Calculated properties

Formula  Space group  System  Functional  Remark  Volume [Å³ per atom]  lab value
SiGeC2  #40  -  rev-vdW-DF2  -  14  -
InTi2HfB  #123  -  r²SCAN+SOC  -  17  -
CaIr2SiSn  I4mm  -  PET-OMAD-S (machine-learned potential)  -  19  -
TaNO  C2/m  -  DFT-r2SCAN  -  13  volume = 13.51 Å³/atom (diffraction)
Au3Ag4  Immm  +3.6% uniaxial strain along [010]  HSEsol  -  17  -
SnBaF6  #166  -  r²SCAN-L  -  15  -
P2SSe2  C2/m  -  DFT (LDA)  -  20  -
Al4C2SSe  #82  -  DFT-r2SCAN  -  16  -
AlBAsSb  Pmm2  -0.5% biaxial strain in the (001) plane  PET-MAD-S 1.6 (machine-learned potential)  -  20  -
HfTa2Mo3C6  P4/mmm  -  DFT-HSE06  -  11  -
HgMgTe2  #115  -  DFT-PBEsol  -  34  -
TiFeCoSi  F-43m  +0.75% biaxial strain in the (001) plane  LAK  -  12  -
In7PAs6  R3m  at 2 GPa  GFN1-xTB (tight binding)  -  27  -
AuRuMo  #107  -  HSE12s  -  15  -
Sn2BiSbS5  R3m  -  rVV10  -  27  -
Zn2GaFe3  #191  -  MACE-MPA-0 (machine-learned potential)  not the ground state  15  -